AlB2-type NbB2 was studied in PBEsol, where its mean density of states in a window of roughly ±0.4 eV centred on EF equals 0.322 states/eV per atom.
Cl substituting for O in antiperovskite Ca3PbO (Pm-3m) (1 in 7) was studied in PBEsol, where its calculated energy gap between occupied and unoccupied states equals 0.000 eV.
Within LDA, a neutral Se vacancy (site 1 of 3) in a sheet of HfSSe (27-atom cell) is found to have a maximum site-projected spin moment of 0.000 μB.
Within PBE0@PBE, the (11-20) facet of Li2TaNbO6 (R-3, no. 148) (10.3 Å thick layer) is found to have an ionization potential (IP) of 8.57 eV.
Within LAK, AlPb3 (Pm-3m) (remark: doubtful) is found to have a mean density of states in a window of roughly ±0.4 eV centred on EF of 0.565 states/eV per atom.
ordered Cd0.5Zn0.5S (P6_3mc, no. 186) was studied in PBE, where its E_f equals -0.70 eV atom⁻¹.
NbMo3S8 (Pmm2) was studied in PBE+D3(BJ), where its unit-cell edge length a equals 3.190 Å, its b lattice parameter equals 11.91 Å and its lattice parameter c equals 5.528 Å.
Within PBE+D3(BJ), a two-dimensional structure of Sn4S4Te3Se (P3m1, no. 156) (2 monolayers) is found to have a mean nearest-neighbor separation of 2.711 Å, a separation of the outermost nuclei along the surface normal of 9.510 Å and an average spacing between adjacent layers of 6.165 Å.
A two-dimensional structure of In2GaSe3 (Cm, no. 8) (2 monolayers) was studied in HSE06@PBE (remark: doubtful), where its E_vac − E_CBM equals 4.18 eV.
In the lab, SiO2 (P42/mnm) shows a volume of 7.77 Å³/atom (diffraction). Within SevenNet-0+D3(BJ) (machine-learned potential), stishovite (SiO2) (P4_2/mnm, no. 136) is found to have a cell volume per atom of 7.9 A^3/atom.
A neutral missing aluminum atom in GaAlO3 (R32, no. 155) (supercell size: 40 atoms) was studied in r²SCAN, where its net spin magnetic moment per cell equals 3 μB and its maximum site-projected spin moment equals 0.527 μB.
Within PBE, tungsten on the tantalum site in rocksalt TaC (Fm-3m, no. 225) (substituted fraction x = 1/16) is found to have a unit-cell edge length a of 4.472 Å, an avg. dopant–NN distance (6 neighbors) of 2.229 Å and a ΔV_atom/V_atom of -0.453 %.
In the lab, KI (Fm-3m) shows an ionisation energy of 7.3 eV (photoemission threshold). Within PBE, the (0 0 1) facet of NaCl-type KI (14.4 Å thick layer) is found to have an ionization potential (IP) of 5.73 eV.
A neutral Pd vacancy in PdCrO2 (R-3m) (28-atom cell) was studied in PBE (remark: not the ground state), where its average outward breathing displacement of the defect's nearest neighbours equals 0.088 Å and its max. displacement of host atoms equals 0.088 Å.
Within PBE, the (10-10) facet of δ-FeSe (9.9 Å thick layer) is found to have a surface energy γ of 0.58 J/m².
Within optB88-vdW, neutral interstitial oxygen in Ag2O (P4_2/nnm, no. 134) (biaxially strained by +1.5% in the (001) plane, supercell of 24 atoms, silver-rich) is found to have an E_f of 1.36 eV.
Al6Ga2P7Sb (Cm) was studied in PBE, where its electron band mass equals 0.26 mₑ.
Experiment gives MoS2 (R3m) a = 3.16, c = 18.45 Å (rhombohedral) and a density of 5.0098 g/cm³ (3R, single crystal). Within PBE+D3(BJ), 3R-MoS2 (R3m, no. 160) is found to have a unit-cell edge length a of 3.152 Å, a lattice parameter c of 17.96 Å, a calculated density of 5.160 g/cm^3, a mean nearest-neighbor separation of 2.399 Å and a mean Mo–neighbor distance (6 nearest neighbors) of 2.399 Å.
Within AM05, bismuth on the hafnium site in Ba3ZrHf2O9 (P4/mmm, no. 123) (substituted fraction x = 1/4) (remark: doubtful) is found to have a net spin magnetic moment per cell of 0.249 μB and a maximum site-projected spin moment of 0.050 μB.
Gold on the zinc site (next to 3 S and 1 Se) in CdZn2S2Se (P3m1, no. 156) (substituted fraction x = 1/8) was studied in PBEsol (remark: doubtful), where its net spin magnetic moment per cell equals 0.441 μB and its maximum site-projected spin moment equals 0.091 μB.
Sulfur on the nitrogen site (site 2 of 6) in YScInN3 (Cm, no. 8) (substituted fraction x = 1/12) was studied in PBEsol, where its substitutional energy equals 1.11 eV.
Neutral interstitial carbon in Ti3WCN (Imm2, no. 44) (supercell size: 30 atoms) was studied in LDA, where its mean density of states in a window of roughly ±0.4 eV centred on EF equals 0.514 states/eV per atom.
ScGa3O6 (Cm, no. 8) was studied in HSE03, where its calculated bandgap equals 4.35 eV.
CdPdO2 (Pmna, no. 53) was studied in PBEsol, where its lowest zone-center optical phonon frequency (negative if imaginary) equals -55.94 cm^-1.
TaNbV2O10 (Pm) was studied in PBE (remark: doubtful: the cell and its end members may not have kept one structure), where its alloy formation enthalpy from the Pmc21 parent compounds TaVO5 and NbVO5 equals 0.078 meV atom⁻¹.
Sulfur on the bromine site in a sheet of InBiPBr (doped with 11.1% sulfur, biaxially strained in-plane by +2%) was studied in PBEsol (remark: doubtful), where its net spin magnetic moment per cell equals 0.454 μB and its maximum site-projected spin moment equals 0.038 μB.
Within PBE, the (0 0 1) facet of Li2AgSn2 (I4_1/amd, no. 141) (5.0 Å thick layer) (remark: doubtful: it includes the strain energy of another functional's geometry) is found to have a surface energy γ of 0.92 J/m².
Within r²SCAN, Hf2ZrN2 (R-3m, no. 166) is found to have a mean density of states in a window of roughly ±0.4 eV centred on EF of 0.357 states/eV per atom.
Within PBEsol, Y3Sc2InN6 (Pmm2) is found to have an E_f of -1.56 eV atom⁻¹.
Within r2SCAN+D3(BJ), Zr2SnPtS8 (C2/m) is found to have a harmonic average of the effective mass of holes over crystal directions of 0.720 mₑ and an alloy formation enthalpy from the P2/m parent compounds ZrPtS4 and ZrSnS4 of 2.829 meV atom⁻¹.
Carbon on the nitrogen site (site 6 of 8) in Sn2GeSi3N8 (Pm, no. 6) (dopant: C, 6.25%) was studied in PBE, where its calculated largest Eg near the Fermi energy equals 0.824 eV and its calculated energy gap between occupied and unoccupied states equals 0.692 eV.
Within WC, a neutral O vacancy (3-fold site) in a sheet of HAlO2 (32-atom cell) is found to have a calculated largest Eg near the Fermi energy of 5.167 eV and a calculated energy gap between occupied and unoccupied states of 5.167 eV.